## LuYO₂(O₂) (space group Cm)
r2SCAN+U ΔSCF, scaled to measurement results
energy of Ce³⁺'s lowest 4f-5d absorption: 2.90 eV

## SrH(OH) (space group P2₁/m)
r2SCAN+U ΔSCF, scaled to measurement results
energy of Ce³⁺'s lowest 4f-5d absorption: 3.00 eV

## YBO3 (space group Cmcm)
PBEsol ΔSCF, scaled to measurement results
energy of Ce³⁺'s lowest 4f-5d absorption: 3.47 eV
energy of Ce³⁺'s 5d-4f emission: 3.35 eV

## TlLaP₂S₆ (space group P2₁/c)
r2SCAN+U ΔSCF, scaled to measurement results
energy of Ce³⁺'s lowest 4f-5d absorption: 3.36 eV
energy of Ce³⁺'s 5d-4f emission: 2.84 eV